Simulation summary

Calculations on inverse trirutile Mn2TeO6 [P4_2/mnm] with r2SCAN+U yield a shear elastic modulus of 74 GPa and a Young's modulus of 195 GPa. With optB86b-vdW, we obtain for PSe2 [C2] a formation enthalpy of 0.00 eV per atom. With HSE06 hybrid DFT, we obtain for NaAsS2 [R-3] a calculated band-gap energy of 3.13 eV. As measured, NaAsS2 (P21/c) has a band gap of 2.23 eV. With r2SCAN+rVV10, we obtain for AgHg2GaS4 [Pmn21] a formation enthalpy of -0.41 eV per atom. With r2SCAN+rVV10, we obtain for the Lu2MgS4(210) surface [Fd-3m] a surface energy σ of 1.00 J/m². Calculations on Ni5Si2 [Cccm] with r2SCAN meta-GGA yield a mass density of 7.66 g/cm3, an E_hull (compound itself excluded from the hull) of 45 meV per atom, an E_coh of 5.09 eV per atom and a DOS at the Fermi level of 0.49 per eV per atom. When Ni5Si2 (hexagonal, P321) is measured, the density is 7.58 g/cm³. Calculations on Ag2In2Te3S [C2] with an optimally tuned hybrid with spin-orbit coupling yield a calculated band-gap energy of 1.14 eV. Calculations on Fe3B7O13I [R3c] with HSE06 hybrid DFT yield a calculated direct band gap of 4.12 eV.